At the r2SCAN level, ordered InAs₀.₂Sb₀.₈ (space group R3m, no. 160) shows a volume of 33.9 Å³/atom.
According to PET-OMat-S (machine-learned potential), A-type Y₂O₃ (space group P3̄m1, no. 164) (uniaxial [11̄00] strain of -2.4%) has a volume of 13.7 Å³/atom. As measured, unstrained Y2O3 (Ia-3) has a volume of 14.87 Å³/atom (diffraction).
According to r2SCAN, Co2 Fe6 Mn1 Ni1 (space group I4mm, no. 107) (71% unlike-species pairs, I4mm ordering) (remark: doubtful: the cell isn't fully relaxed) has a volume of 11.5 Å³/atom.
According to r2SCAN, Mg1 Ni1 O2 (space group P4/mmm, no. 123) has a volume of 9.2 Å³/atom.
According to PET-OMAD-S (machine-learned potential), Cr1 K1 Li1 O4 (space group I4̄, no. 82) has a volume of 17.3 Å³/atom. In experiments on Cr1 K1 Li1 O4 (Pna21), the volume is 15.01 Å³/atom (diffraction).
At the SevenNet-l3i5 (machine-learned potential) level, As3 Ga4 In3 P4 (space group R3m, no. 160) shows a volume of 24.5 Å³/atom.
According to HSE03+SOC, Ba1 Cu1 O1 S1 (space group Pmmm, no. 47) has a volume of 20.2 Å³/atom.
According to r2SCAN, La1 Si2 Zn1 (space group P2₁/m, no. 11) (uniaxial [100] strain of +0.75%) has a volume of 20.1 Å³/atom.
At the PBEsol level, Al4 Ga3 In1 N2 Sb6 (space group Cm, no. 8) shows a volume of 26.0 Å³/atom.
At the r2SCAN level, Pb2Ca2SbBiSe (space group I4mm) shows a volume of 34.2 Å³/atom.
At the PET-OMat-S (machine-learned potential) level, Ba1 Te3 Ti1 (space group P3m1, no. 156) shows a volume of 34.4 Å³/atom.
At the r2SCAN level, Ba3 Mn1 O6 Sb2 (space group P3̄m1, no. 164) (P = 3 GPa) shows a volume of 16.8 Å³/atom.
According to PBEsol, Co1 Ir9 Ru2 (space group P4/mmm, no. 123) (under biaxial strain of -1% in the (100) plane) has a volume of 13.5 Å³/atom.
According to CHGNet 0.3.0+D3(BJ) (machine-learned potential), C₁₆H₄Cl₄N₄ (space group P1̄, no. 2) (P = 0.5 GPa) has a volume of 11.4 Å³/atom. In experiments on C16H4Cl4N4 (P-1) at ambient pressure, the volume is 12.89 Å³/atom (296 K, diffraction).
According to LDA, C₃H₆N₈ (space group P1̄, no. 2) (P = 2 GPa) has a volume of 7.2 Å³/atom. As measured, C3H6N8 (P-1) at ambient pressure has a volume of 8.57 Å³/atom (150 K, diffraction).
At the PET-OMat-S (machine-learned potential) level, ScV2Ga4 (space group I4/mmm) (at 8 GPa) shows a volume of 14.8 Å³/atom.
At the r2SCAN level, TlInP2S6 (space group P21) shows a volume of 26.3 Å³/atom.
At the SevenNet-0 (machine-learned potential) level, Ba2 Ni2 Sn1 (space group C2/c, no. 15) shows a volume of 26.7 Å³/atom.
At the PET-OMat-S (machine-learned potential) level, Hg2 Pd1 Zn2 (space group R3̄m, no. 166) shows a volume of 18.1 Å³/atom.
According to PET-OMAD-S (machine-learned potential), Li2HfF6 (space group P-31m) has a volume of 10.9 Å³/atom. In the lab, it shows a volume of 11.06 Å³/atom (293 K, diffraction).
According to PET-OMat-S (machine-learned potential), Fe2 Ni3 Pd3 (space group Pm, no. 6) (under biaxial strain of -1.5% in the (001) plane) has a volume of 12.6 Å³/atom.
At the PET-MAD-S 1.6 (machine-learned potential) level, MgAu5Ag2 (space group I4/mmm) shows a volume of 17.6 Å³/atom.
According to r2SCAN+D3(BJ)-ATM, C₁₈H₁₀Cl₂ (space group P1̄, no. 2) (P = 1 GPa) has a volume of 9.7 Å³/atom. In experiments on C18H10Cl2 (P-1) at ambient pressure, the volume is 10.80 Å³/atom (293 K, diffraction).
At the LDA level, Al1 Hf1 Ti1 (space group P6₃/mmc, no. 194) shows a volume of 17.3 Å³/atom.
According to PBEsol, CdGe3C2 (space group P3m1) has a volume of 16.5 Å³/atom.
According to HSE06, Ag7 Cu2 (space group P3̄1m, no. 162) (P = 6 GPa) has a volume of 15.7 Å³/atom.
According to r2SCAN, InBi (space group Fm-3m) has a volume of 30.7 Å³/atom. Measurements on InBi (P4/nmm) find a volume of 29.88 Å³/atom (diffraction).
At the PET-OMat-S (machine-learned potential) level, Co2 Ru3 (space group I4/mmm, no. 139) (uniaxial [001] strain of +2.4%) shows a volume of 12.8 Å³/atom.
According to PBEsol, PbMgSeTe (space group P2/m) has a volume of 27.1 Å³/atom.
At the PBEsol level, Ti3In2 (space group R-3m) shows a volume of 18.3 Å³/atom.
According to PBEsol, Cu1 Na1 S3 Zr1 (space group Cmcm, no. 63) has a volume of 19.0 Å³/atom.
At the PBEsol level, Ni3 Se4 V1 (space group P4̄3m, no. 215) shows a volume of 18.9 Å³/atom.